First-principles data

Ba2Au2CS [P-6m2] (cell parameters taken from Ba2Ag2CS) was studied in WC, where its DOS near EF (about ±0.2 eV) equals 0.189 states/eV per atom. In experiments on CaAl2Si2 (P-3m1), a = 4.137, c = 7.131 Å (trigonal CaAl2Si2-type, 298 K, single crystal X-ray diffraction). CaAl2Si2 [P-3m1] was studied in PBEsol, where its length of lattice vector a equals 4.131 Å, its cell length c equals 6.983 Å, its density equals 2.417 g/cm^3 and its average distance from each atom to its closest neighbor equals 2.602 Å. ordered Na0.5Li0.5Cl [R-3m] was studied in HSE06@PBE, where its theoretical direct band gap equals 6.719 eV. Na4AgCl5 [Immm] was studied in PW91 (remark: doubtful), where its orientationally averaged effective hole mass (harmonic average) equals 1.566 mₑ.